crystal  space group  system  method  remark  result  measured
Hf3TiS8  C2/m  -  PBEsol  -  E_f -1.4 eV atom⁻¹  -
Pt2SSe3  P-3m1  -  BEEF-vdW  doubtful: it relaxed to a cell whose proportions differ from the given one's by over 8%  theoretical smallest direct gap 0.828 eV  -
Ba2Cd4P2SbAs  I4mm  -  SevenNet-l3i5 (machine-learned potential)  -  atomic volume 32 A^3/atom  -
TiMo3Si2  Fmm2  -  PBEsol  -  mean density of states in a window of roughly ±0.4 eV centred on EF 0.811 states/eV per atom; G_Hill 116.5 GPa; polycrystalline Young's modulus (Hill) 298.8 GPa; highest Γ-point phonon frequency of the simulation cell 473.8 cm⁻¹; enthalpy of mixing ΔH_mix from the I4/mcm end members Ti2Si and Mo2Si -35.45 meV per atom; VRH Poisson's ratio 0.282  -
NaSrSeCl  R3m  -  PBEsol  -  incompressibility 24 GPa  -
Ru5Ga  Cmmm  -  N12  -  E_f 0.0 eV atom⁻¹  -
LiCuInAlTe4  I-4  -  MS2  -  theoretical VBM–CBM gap 1.5 eV  -
Cs3RbPd2Te4  C2  external pressure of 4 GPa  r²SCAN  doubtful  average electronic part of the relative permittivity 6.984; n∞ (orientational average) 2.643  -
calcite-type GaBO3  R-3c  -1.6% uniaxial strain along [0001]  PET-MAD-S 1.6 (machine-learned potential)  -  atomic volume 9 A^3/atom  unstrained GaBO3 (R-3c): volume = 8.53 Å³/atom (100 K, diffraction)
MnAlSi  I4mm  -  r²SCAN  -  elastic modulus C33 309.4 GPa; elastic modulus C44 209.3 GPa; VRH Poisson's ratio 0.179; longitudinal sound velocity vl (polycrystalline) 8.756 km/s; polycrystalline transverse sound velocity 5.474 km/s; θD from elastic constants 786.9 K  -
ZnCdSe2  Cm  -  PBEsol  -  theoretical VBM–CBM gap 0.8 eV  ZnCdSe2 (alloy, F-43m): band gap = 2.1 eV (experimental value quoted from Adachi's 2009 compilation)
Y4Se5S  P-1  -  PBEsol  -  conduction-band effective mass 0.42 m₀  -